First-principles data

formula  system  functional  average volume per atom [A^3/atom]  lab value
rhombohedral BaTiO3  -1.6% biaxial strain parallel to (11-20)  DFT (LDA)  12.1  unstrained BaTiO3 (R3m): volume = 12.83 Å³/atom (diffraction)